Zr2N2O [I4/mmm] | DFT-PBEsol | shear modulus (VRH average) 38.66 GPa | VRH-averaged elastic modulus E 107.2 GPa | VRH Poisson's ratio 0.386 | longitudinal sound velocity v_l (polycrystalline) 6.973 km s⁻¹ | aggregate shear-wave velocity V_S 3.005 km s⁻¹ | Debye temperature from elastic constants 388.8 K
rocksalt NaCl [Fm-3m, No. 225] | DFT-PBE | shear modulus (VRH average) 14.27 GPa | VRH-averaged elastic modulus E 35.65 GPa | C11 47.26 GPa | C12 11.87 GPa | C44 12.36 GPa [experiment: shear modulus = 14.76 GPa (rock salt, 300 K, Hill average from single-crystal constants, ultrasonic pulse), Young's modulus = 42 GPa (single crystal, whisker, along its axis), C11 = 48.5 GPa (rocksalt), C12 = 12.6 GPa (single crystal), C44 = 12.8 GPa (293 K)]
MnFeNi2 [Imm2, No. 44] | MACE-MPA-0 (machine-learned potential) | shear modulus (VRH average) 86.48 GPa | VRH-averaged elastic modulus E 219.7 GPa | VRH Poisson's ratio 0.270 | longitudinal sound velocity v_l (polycrystalline) 5.807 km s⁻¹ | aggregate shear-wave velocity V_S 3.260 km s⁻¹ | Debye temperature from elastic constants 476.6 K
NaMgBi [P4/nmm] | DFT-PBEsol | shear modulus (VRH average) 14.09 GPa | VRH-averaged elastic modulus E 35.78 GPa | C11 59.89 GPa | C12 6.66 GPa | C13 13.59 GPa
Ag2In3 [P-3m1] | PET-OMat-S (machine-learned potential) | shear modulus (VRH average) 5.77 GPa | VRH-averaged elastic modulus E 16.70 GPa | C11 59.10 GPa | C12 51.33 GPa | C13 42.81 GPa | C33 85.09 GPa
SiGe [Cm] | PET-OMAD-S (machine-learned potential) | shear modulus (VRH average) 44.93 GPa | VRH-averaged elastic modulus E 112.7 GPa
CuInSe2 [R3m] | PET-OMat-S (machine-learned potential) | shear modulus (VRH average) 19.12 GPa | VRH-averaged elastic modulus E 50.83 GPa | C11 86.56 GPa | C12 41.72 GPa | C13 26.47 GPa | C33 85.24 GPa [experiment: CuInSe2 (I-42d): shear modulus = 21.81 GPa (polycrystal, 295 K, from pulse-echo speeds of sound); CuInSe2 (chalcopyrite, I-42d): Young's modulus = 68.8 GPa (ultrasound)]
Y2InN3 [I4/mmm] | DFT-PBEsol | shear modulus (VRH average) 110.5 GPa | VRH-averaged elastic modulus E 272.0 GPa | C11 318.6 GPa | C12 76.05 GPa | C13 102.7 GPa
InN [P63/mmc, No. 194] | SevenNet-l3i5 (machine-learned potential) | shear modulus (VRH average) 37.24 GPa | VRH-averaged elastic modulus E 104.3 GPa | E − E_WZ 367.6 meV/atom | VRH Poisson's ratio 0.400
InAl3SbAs3 [Cm, No. 8] | MACE-MPA-0 (machine-learned potential) | shear modulus (VRH average) 27.90 GPa | VRH-averaged elastic modulus E 72.88 GPa | VRH Poisson's ratio 0.306 | H_V (empirical estimate) 4.213 GPa | longitudinal sound velocity v_l (polycrystalline) 4.816 km s⁻¹ | aggregate shear-wave velocity V_S 2.546 km s⁻¹
BaAl2TiO6 [P4/mmm] | MACE-MPA-0 (machine-learned potential) | shear modulus (VRH average) 81.10 GPa | VRH-averaged elastic modulus E 210.1 GPa | C11 279.6 GPa | C12 154.0 GPa | C13 96.04 GPa | C33 292.2 GPa
BaSrZn2Ge2 [P-6m2, No. 187] | MACE-MPA-0 (machine-learned potential) | shear modulus (VRH average) 26.59 GPa | VRH-averaged elastic modulus E 66.14 GPa | C11 91.58 GPa | C12 30.15 GPa | C13 21.96 GPa | C33 63.66 GPa